DFT results

DFT-PBEsol gives the (100) surface of SrMgPtGa2 (Imm2) (4.4 Å film) a workfunction of 2.87 eV.
WC gives the (10-10) surface of SrSiV2O8 (P-3, no. 147) (d_slab = 4.6 Å) an electron affinity (EA) of 5.36 eV.
SevenNet-0 (machine-learned potential) predicts that Y3NiZn2Al3 (P-62m) has an atomic volume of 19.6 Å³/atom.
DFT (LDA) predicts that Ag2MnGeS4 (I-4, no. 82) has a maximum atom-resolved spin moment of 4.520 Bohr magnetons.
rMS-RPBEl gives Si substituting for Sb in Hf4C2SbTe (P-6m2) (1 in 4) (remark: doubtful: it includes the strain energy of another functional's geometry) a substitution energy E_sub of 0.37 eV.
hybrid DFT (HSE06) gives BaLa3 (R-3m, no. 166) (remark: doubtful: it includes the strain energy of another functional's geometry) a formation energy of 0.11 eV/atom.
DFT (r2SCAN) predicts that the (1 1 0) surface of NbRu3Ge2 (P4/mmm, no. 123) (d_slab = 4.2 Å) has a γ_surf of 1.71 J m-2.
r2SCAN+SOC predicts that the (11-20) surface of Y2SnC (P63/mmc) (9.0 Å film) has a γ_surf of 1.26 J m-2.
DFT-PBEsol predicts that In substituting for Bi in LaNiBi (P63/mmc) (1 in 12) has an electronic DOS in a window of about ±0.4 eV centered on the Fermi energy of 0.625 states/eV per atom.
v2-sregTM predicts that Sr3NiAl3Ge2 (P-62m, no. 189) has an electronic DOS in a window of about ±0.4 eV centered on the Fermi energy of 0.467 states/eV per atom.
DFT-PBEsol predicts that the (1 1 0) surface of MgZrPdAg (F-43m, no. 216) (d_slab = 18.6 Å) has an electronic DOS in a window of about ±0.2 eV centered on the Fermi energy of 0.679 states/eV per atom.
hybrid DFT (HSE06) gives the neutral Va_{V} defect in Ta4V3 (P6/mmm, no. 191) (28-atom simulation cell) an electronic DOS in a window of about ±0.4 eV centered on the Fermi energy of 0.713 states/eV per atom.
MS-PBEl gives the (1 0 0) surface of SrMg2Sn2 (P4/nmm, no. 129) (d_slab = 4.7 Å) (remark: doubtful) an electronic DOS in a window of about ±0.2 eV centered on the Fermi energy of 0.297 states/eV per atom.
MACE-MPA-0 (machine-learned potential) predicts that the (11-20) surface of CaRu2O6 (P-31m) (7.8 Å film) has a γ_surf of 0.64 J m-2.
optB88-vdW gives a 2D sheet of ZrSeTe (P2_1/m, no. 11) (2 monolayers) an electronic DOS in a window of about ±0.2 eV centered on the Fermi energy of 0.147 states/eV per atom.
DD-PBE0 gives Cd substituting for Hg (3-fold site) in BaHgSe2 (Pmc21) (6.25% Cd) a calculated width of the largest electronic gap close to EF of 1.732 eV and a calculated energy gap between occupied and unoccupied states of 1.732 eV. Measurements on undoped BaHgSe2 (Pmc21) find a band gap of 1.56 eV (optical diffuse reflectance spectroscopy).